Calculated properties

Crystal, Space group, System, Functional, Remark, Highest Γ-point phonon frequency [cm⁻¹], measured
ordered Zr0.4Ti0.6N, "C2/m, #12", -, PET-OMAD-S (machine-learned potential), without LO-TO splitting, 613, -
AlInPSb, "Pmm2, #25", +1% (001) biaxial strain, DFT-PBE, without LO-TO splitting, 341, -
TaZrSe2, P-6m2, -, DFT (r2SCAN), without LO-TO splitting, 287, -
MgHg4S5, I-4m2, -, DFT-PBEsol, without LO-TO splitting, 344, -
ordered Sn0.5Si0.5O2, "P2, #3", -, rigid-ion Morse (force field), without LO-TO splitting, 1005, -
Hf3NbSe8, "C2/m, #12", -, PET-MAD-S 1.6 (machine-learned potential), without LO-TO splitting, 253, -
TiSiN2O, Cc, "+2.4% biaxial strain in the (001) plane, other dimensions held", MACE-MPA-0+D3(BJ) (machine-learned potential), doubtful: it relaxed to a cell whose proportions differ from the given one's by over 8%; without LO-TO splitting, 847, -
TeSe, P3221, +0.8% biaxial strain in the (0001) plane, PET-OMat-S+D3(BJ) (machine-learned potential), without LO-TO splitting, 181, -
Ag2MgSc, "Fm-3m, #225", -, vdW-DF-C09, without LO-TO splitting, 256, -
CuNiZn2, "Pmmm, #47", -2.4% (010) biaxial strain, PET-OMat-S (machine-learned potential), without LO-TO splitting, 233, -
LiTlIn2C2, P-6m2, -, DFT-PBEsol, without LO-TO splitting, 1384, -
Nb4GeC3, P-43m, -, PET-OMat-S (machine-learned potential), without LO-TO splitting, 601, -
Pt2Si3, "P63/mmc, #194", "-2.25% biaxial strain parallel to (0001), zero out-of-plane strain", MACE-MPA-0 (machine-learned potential), without LO-TO splitting, 359, -
CoNiSi2, "P4/mmm, #123", -3.6% (100) biaxial strain, DFT-PBEsol, without LO-TO splitting, 410, -
bismuth oxyselenide (Bi2O2Se), "I4/mmm, #139", +1.5% axial strain in the [001] direction, MACE-MPA-0+D3(BJ) (machine-learned potential), without LO-TO splitting, 433, -
BCGaO, -, "two-dimensional structure, fixed AlBCO cell", DFT-PBEsol, without LO-TO splitting, 1054, -
arsenic pentafluoride (AsF5), "I4/m, #87", -, PBE+D3(BJ), without LO-TO splitting, 733, -
Cu2HgCl4, I-42m, -, PET-OMAD-S (machine-learned potential), without LO-TO splitting, 245, -
ordered Si0.5Ge0.25Sn0.25, "P3m1, #156", +2% (0001) biaxial strain, PW91, without LO-TO splitting, 359, -
tetragonal tungsten disilicide, -, -1.2% (001) biaxial strain, PET-MAD-S 1.6 (machine-learned potential), without LO-TO splitting, 455, "WSi2 (I4/mmm): highest zone-centre phonon = 450 cm⁻¹ (film, Raman scattering)"
ordered AlSe0.5S0.5, "P-6m2, #187", -, PET-MAD-S 1.6+D3(BJ) (machine-learned potential), without LO-TO splitting, 464, -
InSnTe2, "P4/mmm, #123", -, DFT-PBEsol, without LO-TO splitting, 104, -
HfMg, "R-3m, #166", -, DFT (LDA), without LO-TO splitting, 242, -
AlGa2N3, "R3, #146", "+2.4% biaxial strain parallel to (0001), zero out-of-plane strain", DFT-PBE, without LO-TO splitting, 647, -